Formula	Space group	System	experiment	Theory	Remark	Result
Cu₂MnSiS₃Se	Cm, monoclinic	at p = 5 GPa	-	r2SCAN0	-	largest spin moment on one atom 4.491 μB
Ga₇AlAs₂Sb₆	Pm, monoclinic	-	-	PET-OMAD-S+D3(BJ) (machine-learned potential)	-	volume 26.1 Å³/atom
Ta₂TiSiC₄	P3m1, trigonal	under biaxial strain of -1% in the (10-10) plane	-	hybrid DFT (HSE06)	-	calculated band gap 0.00 eV
L10 FePd	P4/mmm	-	ordered moment 3.01 μB (for Fe, extrapolated from room temperature to 0 K, by neutron diffraction)	DFT (PBEsol)	-	density of states within about 0.2 eV of the Fermi level 0.639 states/eV per atom; mean Fermi velocity 4.736 10⁵ m/s; spin polarisation near the Fermi level -57.52 %; largest spin moment on one atom 2.945 μB; energy relative to the CsCl type structure -137.1 meV/atom
Y2AlInN4	Cmmm	-	-	DFT (r2SCAN)	-	calculated band gap 0.88 eV
BaSrHfS₄	Cmmm, orthorhombic	under biaxial strain of +1% in the (001) plane	-	M08-HX	-	calculated band gap 3.99 eV
Mg₃Cu₂Zn₂P₄	P-3m1, trigonal	uniaxially strained by -2.4% along [11-20]	-	DFT (r2SCAN)	-	volume 16.1 Å³/atom
Bi₂AsSe₂	C2/m, monoclinic	-	-	rev-vdW-DF2	-	volume 27.8 Å³/atom
Mg2Sc2Pd3Pt9	Fmm2	-	-	hybrid DFT (HSE06)	-	density of states within about 0.4 eV of the Fermi level 0.630 states/eV per atom
SrCu₃Ge₄O₁₂	Im-3, cubic	under biaxial strain of +1% in the (001) plane	-	DFT (PBEsol)	-	net magnetic moment 0.15 μB/atom
HgPbSTe	R3m, rhombohedral	-	-	B3PW91	-	calculated smallest direct gap 1.038 eV
Ba2SrCu3As3	R32	R32 order with 67% unlike pairs	-	DFT (r2SCAN)	-	volume 24.2 Å³/atom
LaZrNbO6	P-31c	-	-	hybrid DFT (HSE06)	doubtful	hole mass (harmonic mean over directions) 1.780 m_e
AlBN₂	P3m1, trigonal	-	-	DFT-LDA	doubtful: it includes the strain energy of another functional's geometry	formation energy -0.69 eV/atom
W₄Te₅S₃	Cm, monoclinic	-	-	hybrid DFT (HSE06)	-	calculated smallest direct gap 1.454 eV
SrCO3	R32	-	SrCO3 (Pnma): volume 12.84 Å³/atom (diffraction)	CHGNet 0.3.0 (machine-learned potential)	-	volume 15.0 Å³/atom
Ag₃BiSe₄	I-42m, tetragonal	under biaxial strain of -2.4% in the (001) plane	-	DFT (r2SCAN)	-	volume 28.0 Å³/atom
AgGaSO	P1, triclinic	P1-ordered, unlike-pair fraction 60%	-	GW (G₀W₀@r2SCAN)	doubtful: a label or description may not fit the structure that was computed	onset of strong absorption (10 per μm) 3.673 eV; reflectance at 589 nm 17.17 %; refractive index at 589 nm 2.415; extinction coefficient at 589 nm 0.002; refractive index at 193 nm 2.380; extinction coefficient at 193 nm 1.134
Nb2FeIr	P4/mmm	on the lattice of Hf2FeIr	-	PBEsol+DMFT	-	largest lasting moment of a d shell in the paramagnet 1.878 μB; largest instantaneous moment of a d shell 2.318 μB
CaIrInSn	Cmc2₁, orthorhombic	at p = 2 GPa	-	DFT-LDA	-	density of states within about 0.2 eV of the Fermi level 0.461 states/eV per atom
ScAg₅As	P4/mmm, tetragonal	-	-	hybrid DFT (HSE06)	-	formation energy 0.03 eV/atom
ZrRuSi	Pnma, orthorhombic	+2.4% [001] uniaxial strain, lateral dimensions fixed	-	DFT (r2SCAN)	-	density of states within about 0.4 eV of the Fermi level 0.443 states/eV per atom; energy relative to the unstrained cell 7.767 meV/atom; uniaxial stress, positive in tension 6.435 GPa
hcp Al	P6₃/mmc, hexagonal	[0001]–[11-20] shear strain: +3.6%	-	BEEF-vdW	-	density of states within about 0.2 eV of the Fermi level 0.421 states/eV per atom; mean Fermi velocity 14.41 10⁵ m/s
Al3BN2P2	P3m1	-	-	DFT (PBEsol)	-	formation energy -0.71 eV/atom